Computed values

Compound, Symmetry, Case, Functional, Remark, Result, observed
NbN, Fm-3m, -, r2SCAN meta-GGA, -, electronic DOS in a window of about ±0.2 eV centered on the Fermi energy 0.439 states/eV per atom; average v_F 8.755 10⁵ m/s; Hill shear modulus 135.3 GPa; E_VRH 356.6 GPa; energy relative to the WC-type phase 223.3 meV/atom; polycrystalline Poisson's ratio ν (Hill average) 0.317, "shear modulus 165 GPa (Voigt average of elastic constants measured by neutron scattering), Young's modulus 360 GPa (cubic, 298 K), Poisson's ratio 0.26 (sound velocity)"
YInN2, P4/mmm, +2% axial strain in the [110] direction, DFT (PBEsol), doubtful, electronic DOS in a window of about ±0.2 eV centered on the Fermi energy 0.040 states/eV per atom, -
Sr2TiRuO6, P4/mmm, -, r2SCAN meta-GGA, -, electronic DOS in a window of about ±0.2 eV centered on the Fermi energy 0.340 states/eV per atom, -
RhO2, Fm-3m, -, DFT (PBEsol), -, electronic DOS in a window of about ±0.2 eV centered on the Fermi energy 0.463 states/eV per atom; average v_F 4.607 10⁵ m/s; energy relative to the rutile phase 291.9 meV/atom, -
Li2PdSb, F-43m, -, DFT (PBEsol), -, electronic DOS in a window of about ±0.2 eV centered on the Fermi energy 0.306 states/eV per atom; average v_F 8.172 10⁵ m/s, -
MnSn2, I4/mcm, ε_biax = -0.75% in the (100) plane, LDA (VWN), -, electronic DOS in a window of about ±0.2 eV centered on the Fermi energy 0.602 states/eV per atom; near-E_F spin polarization -31.68 %; maximum spin magnetic moment on a single atom 2.012 Bohr magnetons, "unstrained MnSn2 (CuAl2 (C16) type, I4/mcm): ordered moment 2.36 μB (for Mn, 77 K, neutron diffraction)"
Ti2MoIrSi4, Pm, ε_biax = -1.5% in the (001) plane, r2SCAN meta-GGA, "doubtful: the average over energy may be far from the value at the Fermi level itself, and can even change the other way", electronic DOS in a window of about ±0.2 eV centered on the Fermi energy 0.429 states/eV per atom, -
HfZrNbN3, Imm2, -2% axial strain in the [100] direction, DFT (PBE), -, electronic DOS in a window of about ±0.2 eV centered on the Fermi energy 0.319 states/eV per atom; elastic strain energy 5.234 meV/atom; longitudinal stress in uniaxial tension (+) or compression (−) -7.423 GPa, -
LaPt2Si, R-3m, -, DFT (PBEsol), -, electronic DOS in a window of about ±0.2 eV centered on the Fermi energy 0.444 states/eV per atom; average v_F 6.222 10⁵ m/s, -
Co5Cu, P-62m, -, vdW-DF2, -, electronic DOS in a window of about ±0.2 eV centered on the Fermi energy 0.711 states/eV per atom; near-E_F spin polarization -60.68 %; maximum spin magnetic moment on a single atom 1.595 Bohr magnetons, -
Bi2TiAlO6, P4/mmm, at 3 GPa, DFT (PBEsol), -, electronic DOS in a window of about ±0.2 eV centered on the Fermi energy 0.274 states/eV per atom, -
Ti2Ru3Al3, P-4m2, ε_biax = -1.6% in the (100) plane, r2SCAN meta-GGA, -, electronic DOS in a window of about ±0.2 eV centered on the Fermi energy 0.489 states/eV per atom, -